Ba1 P2 Pd2 in I4/mmm, no. 139, started as I4/mmm | GGA-PBEsol (remark: without LO-TO splitting) | maximum zone-center phonon frequency (no LO-TO splitting) 294 cm⁻¹
S1 Ti1 in P63/mmc, no. 194, +2.25% biaxial strain in the (0001) plane, other dimensions held | GGA-PBE (remark: without LO-TO splitting) | maximum zone-center phonon frequency (no LO-TO splitting) 322 cm⁻¹
wurtzite AlSb, -0.75% biaxial strain in the (10-10) plane | PET-MAD-S 1.6+D3(BJ) (machine-learned potential) (remark: without LO-TO splitting) | maximum zone-center phonon frequency (no LO-TO splitting) 335 cm⁻¹ [experiment: unstrained AlSb (F-43m): highest zone-centre phonon 319 cm⁻¹ (infrared reststrahlen reflectivity)]
Hg1 N1 Sb1 Si1 in P3m1, no. 156 | GGA-PBE (remark: without LO-TO splitting) | maximum zone-center phonon frequency (no LO-TO splitting) 818 cm⁻¹
Cd1 In8 Pd1 in C222, no. 21 | SevenNet-l3i5 (machine-learned potential) (remark: without LO-TO splitting) | maximum zone-center phonon frequency (no LO-TO splitting) 141 cm⁻¹
Ca1 F4 Pb1 in R-3m, no. 166 | PET-MAD-S 1.6 (machine-learned potential) (remark: without LO-TO splitting) | maximum zone-center phonon frequency (no LO-TO splitting) 399 cm⁻¹
Ga1 In1 S2 in P63mc, no. 186, on the lattice of InGaSe2 | r2SCAN+rVV10 (remark: without LO-TO splitting) | maximum zone-center phonon frequency (no LO-TO splitting) 297 cm⁻¹
B1 Ga1 P2 in R3m, no. 160, +1% biaxial strain in the (0001) plane | PET-OMAD-S (machine-learned potential) (remark: without LO-TO splitting) | maximum zone-center phonon frequency (no LO-TO splitting) 708 cm⁻¹
Al1 Ga2 In1 Sb4 in R3m, no. 160 | SevenNet-0 (machine-learned potential) (remark: without LO-TO splitting) | maximum zone-center phonon frequency (no LO-TO splitting) 273 cm⁻¹
Au3SbBi2 in P3m1 | PET-OMAD-S (machine-learned potential) (remark: without LO-TO splitting) | maximum zone-center phonon frequency (no LO-TO splitting) 181 cm⁻¹
hexagonal Na3Bi in P63/mmc | PW91 (remark: without LO-TO splitting) | maximum zone-center phonon frequency (no LO-TO splitting) 182 cm⁻¹
C2 Nb1 Ta1 in P4/mmm, no. 123, on the lattice of HfTaC2 | r²SCAN (remark: without LO-TO splitting) | maximum zone-center phonon frequency (no LO-TO splitting) 557 cm⁻¹